We ran MACE-MPA-0 (machine-learned potential) on CdInNSc2 in P4/mmm and found that its average volume per atom is 18.2 Å³/atom. When Li2TlCl3 in Immm is calculated with r²SCAN, the average volume per atom is 22.5 Å³/atom. We ran r²SCAN on In3Ni3Rh3ScY2 in Imm2 ((010) biaxial strain, ε = +1%) and found that its average volume per atom is 17.2 Å³/atom. When CInLaN2O2 in P3m1 is calculated with r2SCAN+rVV10, the average volume per atom is 14.5 Å³/atom. We ran MS-B86bl on CV2 in P-3m1 (-2.4% uniaxial strain along [11-20]) and found that its average volume per atom is 10.7 Å³/atom. In the lab, unstrained CV2 (Pbcn) shows a volume of 10.99 Å³/atom (diffraction). We ran DFT-LDA on Y4MgZn in P4/mmm and found that its average volume per atom is 25.5 Å³/atom. When Co4Al4Si3Ge in I4mm is calculated with SevenNet-l3i5 (machine-learned potential), the average volume per atom is 13.6 Å³/atom. We ran r²SCAN on YSi2 in P6/mmm (+3.6% uniaxial strain along [1-100]) and found that its average volume per atom is 19.1 Å³/atom. In experiments on unstrained YSi2 (P6/mmm), the volume is 17.53 Å³/atom (diffraction). When MnNb4 in I4/m ((001) biaxial strain, ε = +1%) is calculated with PET-MAD-S 1.6 (machine-learned potential), the average volume per atom is 16.8 Å³/atom. We ran PET-MAD-S 1.6 (machine-learned potential) on ordered Rb0.5K1.5TlI3 in C2 and found that its average volume per atom is 45.3 Å³/atom. When CaSSeSn in Pmm2 is calculated with r²SCAN, the average volume per atom is 25.8 Å³/atom. When GaGeMn in P4/nmm is calculated with r2SCAN-L (remark: doubtful), the average volume per atom is 15.1 Å³/atom. We ran DFT-LDA on AuK3Se2 in R-3c and found that its average volume per atom is 31.9 Å³/atom. When it is measured, the volume is 34.49 Å³/atom (diffraction). We ran GGA-PBEsol on Ba2O6SbTl in I4/m and found that its average volume per atom is 14.8 Å³/atom. We ran MACE-MPA-0 (machine-learned potential) on OPYZn in P4/nmm and found that its average volume per atom is 16.7 Å³/atom. When As5Ga6InSb2 in Imm2 is calculated with HSEsol, the average volume per atom is 24.6 Å³/atom.